First-principles data

As measured, ZnV2O6 (C2) has a volume of 11.07 Å³/atom (diffraction). At the GGA-PBEsol level, brannerite-type ZnV2O6 (C2/m) shows a cell volume per atom of 10.8 Å^3/atom.
According to PBE+D3(BJ), Mo3SnS6Se2 (P3m1) has a calculated minimum direct energy gap of 0.759 eV.